Computed values

Task: estimate the PBEsol result for rhombohedral PtPbAs2 (#160) (at 4 GPa).
Answer: volume 24.7 Å³ per atom

Task: estimate the MACE-MPA-0 (machine-learned potential) result for orthorhombic Zr2SrBaO6 (#65).
Answer: volume 15.0 Å³ per atom

Q: What does PBEsol give for tetragonal CdPbS2 (#123) (at 6 GPa)?
A: The volume is 21.1 Å³ per atom.

Q: What does PBEsol give for Sb2O5 (P21/c) (at 2.5 GPa)?
A: The volume is 11.3 Å³ per atom.
Experimentally, Sb2O5 (C2/c) at ambient pressure has a volume of 11.37 Å³/atom (diffraction).

Q: What does MACE-MPA-0 (machine-learned potential) give for Sc2CO (R-3m) (-0.8% biaxial strain in the (0001) plane)?
A: The volume is 12.0 Å³ per atom.

Q: What does PET-OMat-S+D3(BJ) (machine-learned potential) give for CdZnO2 (Cm) (-3% biaxial strain in the (001) plane)?
A: The volume is 13.9 Å³ per atom.

Task: estimate the PET-MAD-S 1.6+D3(BJ) (machine-learned potential) result for ZrSiO4 (I-4m2).
Answer: volume 11.3 Å³ per atom
In the lab, ZrSiO4 (I41/amd) shows a volume of 10.90 Å³/atom (diffraction).

Q: What does LDA give for monoclinic Pt3IrSi4 (#6)?
A: The volume is 14.4 Å³ per atom.

Task: estimate the PET-OMat-S (machine-learned potential) result for rhombohedral PtLi8O6 (#148) (at 10 GPa).
Answer: volume 7.9 Å³ per atom

Q: What does PBE+D3(BJ) give for monoclinic Bi3SbTe6 (#6)?
A: The volume is 33.2 Å³ per atom.

Q: What does PBE give for rhombohedral AlGaO3 (#148) (R-3 order with 25% unlike pairs)?
A: The volume is 9.4 Å³ per atom.

Task: estimate the PET-OMAD-S (machine-learned potential) result for trigonal Ta2CN (#156).
Answer: volume 13.3 Å³ per atom

Q: What does LDA give for h-boron nitride (#194) (-2% uniaxial strain along [11-20])?
A: The volume is 8.5 Å³ per atom.
Experimentally, unstrained BN (P63/mmc) has a volume of 9.04 Å³/atom (diffraction).

Task: estimate the r²SCAN result for orthorhombic Bi3Ag (#65).
Answer: volume 28.6 Å³ per atom

Q: What does PBEsol give for rutile titania (#136)?
A: The volume is 10.3 Å³ per atom.
In experiments on TiO2 (P42/mnm), the volume is 10.39 Å³/atom (300 K, diffraction).

Task: estimate the SCAN result for B2 PdCu (#221).
Answer: volume 13.0 Å³ per atom
Experimentally, it has a volume of 13.34 Å³/atom (diffraction).

Q: What does PBE give for rhombohedral AlBBi2 (#160) (at 3 GPa)?
A: The volume is 26.3 Å³ per atom.

Q: What does PBE+rVV10L give for In2AuSb3 (Imm2)?
A: The volume is 33.6 Å³ per atom.

Q: What does PET-OMat-S (machine-learned potential) give for Li7SbO6 (R3)?
A: The volume is 9.5 Å³ per atom.
As measured, it has a volume of 9.05 Å³/atom (diffraction).

Q: What does PBE give for orthorhombic Ti2ZrSi2Ge (#65) (at 5 GPa)?
A: The volume is 15.7 Å³ per atom.

Task: estimate the PET-MAD-S 1.6 (machine-learned potential) result for BaSrHgAs2 (P3m1).
Answer: volume 30.8 Å³ per atom

Task: estimate the r²SCAN result for zinc-blende gallium(III) arsenide (#216).
Answer: volume 22.8 Å³ per atom
In the lab, it shows a volume of 22.59 Å³/atom (diffraction).

Q: What does PET-MAD-S 1.6+D3(BJ) (machine-learned potential) give for trigonal selenium (-1% biaxial strain in the (0001) plane) (remark: doubtful: it relaxed to a cell whose proportions differ from the given one's by over 8%)?
A: The volume is 27.1 Å³ per atom.
In experiments on unstrained Se (P3221), the volume is 27.10 Å³/atom (diffraction).

Q: What does SevenNet-l3i5 (machine-learned potential) give for tetragonal MnGe4Se2Te3 (#107)?
A: The volume is 25.2 Å³ per atom.